{"formula": "BeLiAs", "sg": "P63/mmc, hexagonal", "xc": "HSE06@PBE", "calculated direct gap Eg,dir [eV]": 2.501}
{"formula": "germanium disulfide", "sg": "P42/nmc, tetragonal", "xc": "GW (G0W0 from PBE)", "calculated direct gap Eg,dir [eV]": 2.325}
{"formula": "SnZrBa2O6", "sg": "Fm-3m, cubic", "case": "at p = 6 GPa", "xc": "DFT-HSE06", "calculated direct gap Eg,dir [eV]": 6.323, "experiment": "BaZr0.5Sn0.5O3 (alloy, Pm-3m) at ambient pressure: band gap = 4.2 eV (UV-vis diffuse reflectance at room temperature)"}
{"formula": "TiZrHf2S2Se6", "sg": "Cm, monoclinic", "case": "-0.75% biaxial strain parallel to (100)", "xc": "r2SCAN+D3(BJ)", "remark": "doubtful: the gap is so narrow that the bands may be crossed or inverted", "calculated direct gap Eg,dir [eV]": 0.163}